DFT results

Formula; Space group; System; observed; Method; Remark; Result
Hf6CoP2; No. 157; substitutional niobium impurity at the hafnium site (14-fold site), 1/18 substitution; -; DFT-r2SCAN; -; substitutional energy 0.08 eV
ZrSn2S2Se4; No. 8; -; -; r2SCAN+D3(BJ); -; E_f -0.84 eV per atom
1T-niobium(IV) sulfide; -; substitutional germanium impurity at the niobium site, 1/9 substitution; -; r2SCAN+SOC; -; average DOS within approximately ±0.4 eV of the Fermi level 0.456 states/eV per atom
Mn2Rh3Sb; No. 164; -; -; HSEsol; -; magnetic moment per atom 1.68 μB per atom
HfZrIr6B; No. 216; -; -; DFT-HSE06; -; "average DOS within approximately ±0.4 eV of the Fermi level 0.279 states/eV per atom; alloy formation enthalpy from the Fm-3m parent compounds Zr2Ir6B and Hf2Ir6B 0.565 meV/atom"
Zr3NbBi; -; (001) surface slab, about 11 Å thick, orientation given in the ordered crystal's axes, with antimony in place of the outermost bismuth; -; WC; -; calculated energy band gap 0.00 eV
ordered GaSe0.625S0.375; No. 156; neutral selenium-site vacancy (site 2 of 5), 48-atom host supercell; -; optPBE-vdW; -; "calculated maximum bandgap in the neighbourhood of the Fermi energy 0.586 eV; calculated E_gap (HOMO-LUMO) 0.586 eV"
ordered In0.8Al0.2Sb; No. 22; substitutional silicon impurity at the indium site (site 2 of 2), 1/12 substitution; -; DFT-PBEsol; -; calculated E_gap (HOMO-LUMO) 0.000 eV
Pd2Au8Ag; No. 12; -; -; DFT-r2SCAN; -; minimum distance between any two atoms 2.830 angstrom
CrMnRh6; P4/mmm; W substituting for Cr, 1 in 4; -; DFT-PBEsol; -; "a-axis length 5.308 angstrom; unit-cell parameter c 3.753 angstrom; ⟨d⟩ from the doped site to its 12 NNs 2.665 angstrom; change in cell volume per atom 1.035 %"
YPd2Ga; -; (100) surface slab, roughly 7 angstroms thick; -; DFT-PBEsol; -; average DOS within approximately ±0.2 eV of the Fermi level 0.627 states/eV per atom
ordered Zr1.75Ti0.25Co; No. 12; dopants close together; -; r2SCAN+SOC; doubtful: it includes the strain energy of another functional's geometry; pair interaction energy (negative = attractive) -0.061 eV
Ta2NbWS8; No. 187; substitutional indium impurity at the tungsten site, 1/4 substitution; -; DFT-r2SCAN; doubtful: the cells may differ in a second way, such as a distortion that only some of them made, so their differences needn't come from the stated change; average DOS within approximately ±0.4 eV of the Fermi level 0.545 states/eV per atom
LaSF (lanthanum sulfofluoride); No. 62; substitutional selenium impurity at the sulfur site, x_Se = 12.5%; undoped LaSF (P4/nmm): band gap = 2.71 eV (powder, diffuse reflectance); DFT-PBEsol; -; "calculated maximum bandgap in the neighbourhood of the Fermi energy 2.886 eV; calculated E_gap (HOMO-LUMO) 2.886 eV"
PtAuAg2; P-6m2; -; -; EAM (force field); -; bulk modulus B 156 GPa
LaIr2Ge2; No. 129; -; -; DFT-HSE06; -; average DOS within approximately ±0.4 eV of the Fermi level 0.419 states/eV per atom